DFT results

crystal; symmetry; system; method; remark; result; measured
KGaC2O6; R-3; -; DFT (PBEsol); -; "C33 61.29 GPa; C44 20.33 GPa; Poisson's ratio (Hill) 0.278; polycrystalline longitudinal sound velocity 5.738 km s⁻¹; S-wave velocity of the polycrystalline material 3.182 km s⁻¹; θD^el 462.4 K"; -
Y2AgSn; Amm2; -; MACE-MPA-0 (machine-learned potential); -; enthalpy of formation -0.5 eV atom⁻¹; -
La2Zn2AsSbO2; P4mm; +2.4% biaxial strain in the (001) plane; HSE06 hybrid DFT; -; volume 21 Å³ per atom; -
Zr6Ge2Al; P-62m; -; r2SCAN meta-GGA; -; "volumetric mass density 6.418 g/cm3; nearest-neighbor distance averaged over all atoms 2.830 Å; length of lattice vector a 7.480 Å; c lattice constant 3.842 Å; mean bond length between the Ge site and its 9 nearest neighbours 2.918 Å"; -
ZrInSn; Cmcm; -; r2SCAN+SOC; -; density of states N(E) averaged over approximately EF ± 0.2 eV 0.480 states/eV per atom; -
antiperovskite Ca3SnO; -; -; CHGNet 0.3.0 (machine-learned potential); -; volume 23 Å³ per atom; volume = 22.59 Å³/atom (diffraction)
Cu2Si; P-62m; -; DFT (PBEsol); -; enthalpy of formation 0.0 eV atom⁻¹; -
BaSrCl4; R-3m; -; DFT-LDA; -; "⟨ε∞⟩ 3.006; long-wavelength index of refraction (isotropic average) 1.734; optical birefringence (extraordinary minus ordinary) 0.001"; -
Sn2SiC; P3m1; -; PET-MAD-S 1.6 (machine-learned potential); -; lowest optical phonon frequency at Γ (imaginary shown as negative) 20.58 1/cm; -
MgCd2S3; P-3m1; -; DFT-LDA; -; calculated band gap 0.7 eV; -
SrCa3Hg8; Cm; -; r2SCAN meta-GGA; doubtful; volume 26 Å³ per atom; -
VMoCu2Al2; P4mm; -; HSE06 hybrid DFT; -; volume 14 Å³ per atom; -
hexagonal GeSb4Te7; P-3m1; +1.5% uniaxial strain along [11-20]; HSE06 hybrid DFT; -; calculated band gap 0.5 eV; GeSb4Te7 (amorphous): optical gap = 0.5 eV (film, optical transmission)
TaTi2C2N; P3m1; -; HSE12+SOC; -; density of states N(E) averaged over approximately EF ± 0.2 eV 0.237 states/eV per atom; -
Ag2ZnSnTe4; I-4; -; r2SCAN meta-GGA; -; enthalpy of formation -0.3 eV atom⁻¹; -
Nb3W3Mo3Mn2Fe; Imm2; -; TM; -; "density of states N(E) averaged over approximately EF ± 0.4 eV 0.618 states/eV per atom; spin polarization near the Fermi level 17.65 %; highest spin moment of any atom 1.541 μ_B"; -
SrCaO2; P-4m2; -; MACE-MPA-0 (machine-learned potential); -; volume 20 Å³ per atom; -
Cu3CeBi2; P-3m1; -; r2SCAN meta-GGA; -; net magnetization 0.2 μB per atom; -
NiCuIn4; P4/mmm; at 6 GPa; HSE06 hybrid DFT; -; lowest optical phonon frequency at Γ (imaginary shown as negative) 83.08 1/cm; -
RuGe2Al6; P-62m; -; PET-OMat-S (machine-learned potential); -; lowest optical phonon frequency at Γ (imaginary shown as negative) 71.15 1/cm; -
CsKAgSb; P2_1/m; -; MACE-MPA-0 (machine-learned potential); -; "G_Hill 5.90 GPa; Hill-averaged Young's modulus 15.64 GPa; Poisson's ratio (Hill) 0.324; polycrystalline longitudinal sound velocity 2.309 km s⁻¹; S-wave velocity of the polycrystalline material 1.177 km s⁻¹; θD^el 115.7 K"; -
WPt3; P63/mmc; -; rev-vdW-DF2; -; density of states N(E) averaged over approximately EF ± 0.2 eV 0.607 states/eV per atom; -
SrAl4S7; C2/c; -; r2SCAN+rVV10; -; volume 24 Å³ per atom; -
Au2SnSSe2; Cmc21; on the lattice of Ag2SnSSe2; HSE06 hybrid DFT; -; calculated direct gap Eg,dir 0.403 eV; -
Ba2YZrO6; C2/m; +1.2% biaxial strain in the (001) plane; r2SCAN meta-GGA; -; "density of states N(E) averaged over approximately EF ± 0.2 eV 1.007 states/eV per atom; strain-induced change in total energy 2.636 meV atom⁻¹; average in-plane normal stress (+ tensile, − compressive) 2.281 GPa"; -
Mg3La; P6_3/mmc; -; SCAN+rVV10; -; volume 27 Å³ per atom; Mg3La (Fm-3m): volume = 26.16 Å³/atom (diffraction)
BaSnZnSb2; Cmc2_1; at 3 GPa; AM05; -; density of states N(E) averaged over approximately EF ± 0.2 eV 0.140 states/eV per atom; -
NaMgSbO4; I-4; at 20 GPa; optB86b-vdW; -; volume 11 Å³ per atom; -
HfOTe; P4/nmm; -; DFT (PBEsol); -; volume 19 Å³ per atom; -
Cd2HgSe3; P-4m2; -; HSE06 hybrid DFT; -; calculated band gap 0.9 eV; -
GaAlNP; P3m1; -2.25% uniaxial strain along [11-20]; DFT-LDA; without LO-TO splitting; highest phonon wavenumber at q = 0 (without LO–TO splitting) 720 1/cm; -
Cd3Hg2Se5; R3m; -; r2SCAN meta-GGA; doubtful: the gap is so narrow that the bands may be crossed or inverted; calculated direct gap Eg,dir 0.117 eV; -